Simulation summary

CsCl-type LaZn was studied in PET-MAD-S 1.6 (machine-learned potential), where its isotropic shear modulus μ (Hill approximation) equals 14.91 GPa, its Young's modulus (Voigt–Reuss–Hill average) equals 40.10 GPa, its c11 equals 54.36 GPa, its c12 equals 37.39 GPa, its c44 equals 21.74 GPa and its Hill-averaged Poisson ratio equals 0.345.
SnPbGe6Te8 (Cm) was studied in PET-OMat-S (machine-learned potential), where its isotropic shear modulus μ (Hill approximation) equals 17.75 GPa, its Young's modulus (Voigt–Reuss–Hill average) equals 44.65 GPa, its highest zone-center phonon frequency of the computed cell equals 170.0 cm-1, its E_mix (ref. SnGe3Te4 and PbGe3Te4, both Cm) equals 0.440 meV per atom, its Hill-averaged Poisson ratio equals 0.258 and its longitudinal sound speed in the polycrystalline material equals 2.971 km s⁻¹.
Mg10AlIn3 (Cm) was studied in PET-MAD-S 1.6 (machine-learned potential), where its isotropic shear modulus μ (Hill approximation) equals 23.12 GPa, its Young's modulus (Voigt–Reuss–Hill average) equals 58.85 GPa, its highest zone-center phonon frequency of the computed cell equals 298.2 cm-1, its Hill-averaged Poisson ratio equals 0.273, its longitudinal sound speed in the polycrystalline material equals 4.774 km s⁻¹ and its transverse sound velocity vt of the polycrystalline aggregate equals 2.668 km s⁻¹.
Bi2Sb2Se3Te3 (Pm) was studied in PBE+D3(BJ) (remark: doubtful), where its isotropic shear modulus μ (Hill approximation) equals 26.39 GPa, its Young's modulus (Voigt–Reuss–Hill average) equals 65.34 GPa and its Hill-averaged Poisson ratio equals 0.238.
In3P2Sb (I-4m2) was studied in GGA-PBEsol, where its isotropic shear modulus μ (Hill approximation) equals 26.09 GPa, its Young's modulus (Voigt–Reuss–Hill average) equals 67.84 GPa, its c11 equals 96.87 GPa, its c12 equals 28.92 GPa, its c13 equals 44.47 GPa and its c33 equals 79.27 GPa.
face-centered cubic cobalt was studied in MACE-MPA-0 (machine-learned potential), where its isotropic shear modulus μ (Hill approximation) equals 105.5 GPa, its Young's modulus (Voigt–Reuss–Hill average) equals 270.4 GPa, its c11 equals 292.7 GPa, its c12 equals 162.9 GPa, its c44 equals 146.1 GPa and its Hill-averaged Poisson ratio equals 0.281. In the lab, it shows a Young's modulus of 199.7 GPa (β (fcc), 298 K), a C11 of 225 GPa (298 K), a C12 of 160 GPa (298 K), a C44 of 92 GPa (298 K) and a Poisson's ratio of 0.337 (β (fcc), 298 K). In the lab, Co (P63/mmc) shows a shear modulus of 80 GPa (298 K).
Ba2SrSn3O9 (P-3m1) was studied in rigid-ion Morse (force field), where its isotropic shear modulus μ (Hill approximation) equals 91.87 GPa, its Young's modulus (Voigt–Reuss–Hill average) equals 229.9 GPa, its highest zone-center phonon frequency of the computed cell equals 808.4 cm-1 and its E_mix (ref. BaSnO3 and SrSnO3, both Pm-3m) equals 1.451 meV per atom.
Within MACE-MPA-0 (machine-learned potential), TiMoN (Imma) is found to have an isotropic shear modulus μ (Hill approximation) of 90.99 GPa and a Young's modulus (Voigt–Reuss–Hill average) of 240.4 GPa.
LaZn3PbSi (P63/mmc) was studied in PET-OMat-S (machine-learned potential), where its isotropic shear modulus μ (Hill approximation) equals 10.98 GPa, its Young's modulus (Voigt–Reuss–Hill average) equals 30.98 GPa, its highest zone-center phonon frequency of the computed cell equals 197.9 cm-1, its Hill-averaged Poisson ratio equals 0.411, its longitudinal sound speed in the polycrystalline material equals 3.174 km s⁻¹ and its transverse sound velocity vt of the polycrystalline aggregate equals 1.232 km s⁻¹.
Y6ScGaN8 (C2/m) was studied in GGA-PBEsol, where its isotropic shear modulus μ (Hill approximation) equals 104.6 GPa, its Young's modulus (Voigt–Reuss–Hill average) equals 261.5 GPa and its Hill-averaged Poisson ratio equals 0.250.
InGa2Al3P6 (P31m) was studied in MACE-MPA-0 (machine-learned potential), where its isotropic shear modulus μ (Hill approximation) equals 41.68 GPa, its Young's modulus (Voigt–Reuss–Hill average) equals 107.6 GPa, its highest zone-center phonon frequency of the computed cell equals 400.3 cm-1, its E_mix (ref. GaAlP2 and InAlP2, both P3m1) equals 1.161 meV per atom, its Hill-averaged Poisson ratio equals 0.291 and its Vickers hardness (empirical model) equals 6.294 GPa.
Al4AsP3 (Pm-3m) was studied in GFN1-xTB (tight binding), where its isotropic shear modulus μ (Hill approximation) equals 41.46 GPa, its Young's modulus (Voigt–Reuss–Hill average) equals 107.8 GPa, its highest zone-center phonon frequency of the computed cell equals 293.6 cm-1, its E_mix (ref. AlAs and AlP, both Fm-3m) equals -31.75 meV per atom, its Hill-averaged Poisson ratio equals 0.300 and its longitudinal sound speed in the polycrystalline material equals 6.551 km s⁻¹.
Within r²SCAN, PbSbAsO6 (P312) is found to have an isotropic shear modulus μ (Hill approximation) of 53.67 GPa, a Young's modulus (Voigt–Reuss–Hill average) of 140.0 GPa, a highest zone-center phonon frequency of the computed cell of 700.8 cm-1, an E_mix (ref. PbSb2O6 and PbAs2O6, both P-31m) of 15.01 meV per atom, a Hill-averaged Poisson ratio of 0.304 and a longitudinal sound speed in the polycrystalline material of 5.326 km s⁻¹.
Within PET-MAD-S 1.6 (machine-learned potential), K5Sr2Sb3 (I4/mmm) is found to have an isotropic shear modulus μ (Hill approximation) of 10.92 GPa, a Young's modulus (Voigt–Reuss–Hill average) of 27.12 GPa, a c11 of 33.15 GPa, a c12 of 11.50 GPa, a c13 of 10.24 GPa and a c33 of 28.10 GPa.
Al3NPSb (Cm) was studied in MACE-MPA-0 (machine-learned potential) (remark: doubtful: it relaxed to a cell whose proportions differ from the given one's by over 8%), where its isotropic shear modulus μ (Hill approximation) equals 34.03 GPa, its Young's modulus (Voigt–Reuss–Hill average) equals 89.62 GPa, its Hill-averaged Poisson ratio equals 0.317, its longitudinal sound speed in the polycrystalline material equals 5.885 km s⁻¹, its transverse sound velocity vt of the polycrystalline aggregate equals 3.047 km s⁻¹ and its Debye temperature from elastic wave velocities equals 382.6 K.
In2PAs (I-42d) was studied in MACE-MPA-0 (machine-learned potential), where its isotropic shear modulus μ (Hill approximation) equals 25.22 GPa, its Young's modulus (Voigt–Reuss–Hill average) equals 66.61 GPa, its c11 equals 81.92 GPa, its c12 equals 51.84 GPa, its c13 equals 52.00 GPa and its c33 equals 81.66 GPa.
Within MACE-MPA-0 (machine-learned potential), TiCr2Mo3N6 (P-31m) is found to have an isotropic shear modulus μ (Hill approximation) of 194.4 GPa, a Young's modulus (Voigt–Reuss–Hill average) of 503.7 GPa, a highest zone-center phonon frequency of the computed cell of 621.0 cm-1, an E_mix (ref. CrMoN2 and TiMoN2, both P-3m1) of -29.95 meV per atom, a Hill-averaged Poisson ratio of 0.295 and a longitudinal sound speed in the polycrystalline material of 9.339 km s⁻¹.
Within PET-OMat-S (machine-learned potential), Na3BSeS2 (C2/c) is found to have an isotropic shear modulus μ (Hill approximation) of 10.70 GPa, a Young's modulus (Voigt–Reuss–Hill average) of 26.19 GPa, a highest zone-center phonon frequency of the computed cell of 806.3 cm-1, an E_mix (ref. Na3BS3 and Na3BSe3, both C2/c) of 0.856 meV per atom, a Hill-averaged Poisson ratio of 0.223 and a longitudinal sound speed in the polycrystalline material of 3.585 km s⁻¹.
ZrSn2PtSe8 (P2/m) was studied in PBE+D3(BJ), where its isotropic shear modulus μ (Hill approximation) equals 16.37 GPa, its Young's modulus (Voigt–Reuss–Hill average) equals 42.36 GPa and its Hill-averaged Poisson ratio equals 0.293.
Within SevenNet-0+D3(BJ) (machine-learned potential), InGaSSe (P-6m2) is found to have an isotropic shear modulus μ (Hill approximation) of 15.87 GPa, a Young's modulus (Voigt–Reuss–Hill average) of 41.28 GPa, a c11 of 81.60 GPa, a c12 of 31.35 GPa, a c13 of 12.23 GPa and a c33 of 50.55 GPa.
NaLiNb2O6 (R3) was studied in r²SCAN, where its isotropic shear modulus μ (Hill approximation) equals 41.55 GPa, its Young's modulus (Voigt–Reuss–Hill average) equals 107.5 GPa, its c11 equals 218.5 GPa, its c12 equals 111.6 GPa, its c13 equals 25.94 GPa and its c33 equals 107.3 GPa.
Within SevenNet-l3i5 (machine-learned potential), Sc2MgZnAl2O8 (Imm2) is found to have an isotropic shear modulus μ (Hill approximation) of 77.71 GPa, a Young's modulus (Voigt–Reuss–Hill average) of 200.8 GPa, a highest zone-center phonon frequency of the computed cell of 656.5 cm-1 and an E_mix (ref. ScZnAlO4 and ScMgAlO4, both Imma) of -1.443 meV per atom.
Within GGA-PBEsol, YScInN3 (Imm2) is found to have an isotropic shear modulus μ (Hill approximation) of 105.6 GPa, a Young's modulus (Voigt–Reuss–Hill average) of 265.5 GPa, a Hill-averaged Poisson ratio of 0.257, a longitudinal sound speed in the polycrystalline material of 7.143 km s⁻¹ and a transverse sound velocity vt of the polycrystalline aggregate of 4.086 km s⁻¹.
Al3In2P3Sb2 (Cm) was studied in PET-MAD-S 1.6 (machine-learned potential), where its isotropic shear modulus μ (Hill approximation) equals 31.29 GPa, its Young's modulus (Voigt–Reuss–Hill average) equals 80.09 GPa, its highest zone-center phonon frequency of the computed cell equals 406.9 cm-1, its E_mix (ref. In5P3Sb2 and Al5P3Sb2, both Cm) equals 21.49 meV per atom, its Hill-averaged Poisson ratio equals 0.280 and its Vickers hardness (empirical model) equals 4.725 GPa.
Within SevenNet-0+D3(BJ) (machine-learned potential), Bi2Sb2SeTe5 (C2/m) is found to have an isotropic shear modulus μ (Hill approximation) of 11.46 GPa, a Young's modulus (Voigt–Reuss–Hill average) of 31.34 GPa and a Hill-averaged Poisson ratio of 0.367.
Ti2ZrNbO8 (C222) was studied in SevenNet-l3i5 (machine-learned potential), where its isotropic shear modulus μ (Hill approximation) equals 31.33 GPa, its Young's modulus (Voigt–Reuss–Hill average) equals 88.31 GPa, its highest zone-center phonon frequency of the computed cell equals 740.5 cm-1, its Hill-averaged Poisson ratio equals 0.409, its longitudinal sound speed in the polycrystalline material equals 6.875 km s⁻¹ and its transverse sound velocity vt of the polycrystalline aggregate equals 2.693 km s⁻¹.
Cu3ZrZn2 (P-3m1) was studied in SevenNet-0 (machine-learned potential), where its isotropic shear modulus μ (Hill approximation) equals 29.36 GPa, its Young's modulus (Voigt–Reuss–Hill average) equals 81.52 GPa and its highest zone-center phonon frequency of the computed cell equals 223.2 cm-1.
LaY (P3m1) was studied in SevenNet-0 (machine-learned potential), where its isotropic shear modulus μ (Hill approximation) equals 4.67 GPa, its Young's modulus (Voigt–Reuss–Hill average) equals 13.33 GPa, its c11 equals 36.81 GPa, its c12 equals 27.32 GPa, its c13 equals 26.93 GPa and its c33 equals 34.33 GPa.
Within PET-MAD-S 1.6 (machine-learned potential), zinc-blende indium arsenide (F-43m) is found to have an isotropic shear modulus μ (Hill approximation) of 23.46 GPa, a Young's modulus (Voigt–Reuss–Hill average) of 61.64 GPa, a c11 of 74.39 GPa, a c12 of 45.49 GPa, a c44 of 32.47 GPa and a Hill-averaged Poisson ratio of 0.314. As measured, it has a shear modulus of 31.4 GPa (zincblende, isotropic polycrystal average), a Young's modulus of 76 GPa (polycrystal), a C11 of 83.3 GPa (cubic, 298 K), a C12 of 45.26 GPa (zincblende, 298 K, n-type, ultrasound), a C44 of 39.5 GPa (cubic, single crystal, 298 K) and a Poisson's ratio of 0.28 (polycrystal).
Within Stillinger-Weber (force field), Zn5SSe3Te (Imm2) is found to have an isotropic shear modulus μ (Hill approximation) of 31.52 GPa and a Young's modulus (Voigt–Reuss–Hill average) of 83.23 GPa.
Within MACE-MPA-0 (machine-learned potential), Ta3Nb4VC8 (Cm) is found to have an isotropic shear modulus μ (Hill approximation) of 79.67 GPa, a Young's modulus (Voigt–Reuss–Hill average) of 219.9 GPa, a highest zone-center phonon frequency of the computed cell of 590.4 cm-1, a Hill-averaged Poisson ratio of 0.380, a longitudinal sound speed in the polycrystalline material of 6.547 km s⁻¹ and a transverse sound velocity vt of the polycrystalline aggregate of 2.881 km s⁻¹.
Within PET-OMAD-S+D3(BJ) (machine-learned potential), In5Ga3Te2Se2S4 (P3m1) is found to have an isotropic shear modulus μ (Hill approximation) of 20.55 GPa, a Young's modulus (Voigt–Reuss–Hill average) of 52.07 GPa, a c11 of 76.51 GPa, a c12 of 26.72 GPa, a c13 of 18.61 GPa and a c33 of 58.48 GPa.